Calculated properties

Crystal  Space group  System  Theory  Calculated electronic band gap [eV]  observed
w-BN  P63mc  +1% uniaxial strain along [0001]  non-SCC DFTB (tight binding)  8.43  unstrained BN (P63/mmc): optical gap = 5.96 eV (luminescence excitation)
ZrO2  P42/nmc  +2.4% biaxial strain in the (001) plane, other dimensions held  GW (G0W0 from PBE)  5.08  unstrained ZrO2 (tetragonal, P42/nmc): band gap = 5.8 eV
GeSi2O6  C222  +1.5% uniaxial strain along [010], other dimensions held  LAK  4.79  -
HgGeS2  P-6m2  on the lattice of HgSnS2  HSE06  0.00  -
BaCuP  P63/mmc  -  rev-vdW-DF2  0.00  -
cubic perovskite CsCaF3  Pm-3m  +2.25% shear strain between [110] and [001]  PBE  7.26  -
Sn3SiGe4  Cm  -0.5% biaxial strain in the (001) plane  PBE  0.00  -
Sc5Al2N7  R-3m  +2% uniaxial strain along [0001]  PBEsol  0.33  -
TiNb5C3N3  Cm  -0.8% biaxial strain in the (010) plane  r²SCAN  0.00  -
W3NbS4Te4  Pm  -  PBE  0.00  -
Bi2VAsO8  I-4  -  GW (G0W0 from PBE)  3.86  -
GaAlN2  P3m1  -  GW (G0W0 from PBE)  4.31  -
BiI3  -  2D sheet  LAK  2.93  -
ScGe2SbSe5  P3m1  -  r2SCAN+rVV10  0.69  -
ZnTe  P63/mmc  on the lattice of MnTe  HSE06  0.00  unstrained ZnTe (F-43m): band gap = 2.26 eV (bulk)
YAlSi2O7  C2  -  HSEsol  6.63  -
CdZnTe2  P-4m2  -1% uniaxial strain along [100]  PBEsol  0.79  -
GaS  P-6m2  -  HSE06@PBE  2.24  GaS (P63/mmc): band gap = 2.5 eV
HgGaO2  Cmmm  -  PBE  0.32  -
Y3In2Al3N8  Cm  -  r²SCAN  1.67  -
Fe2GaO4  Imma  +1% biaxial strain in the (100) plane  PBEsol  0.00  -
Zr3HfS8  R-3m  -  PBEsol  0.00  -
InGa2PAs2  P3m1  -  PBEsol  0.18  -
InAl3As4  Cm  -  HSE06  2.00  -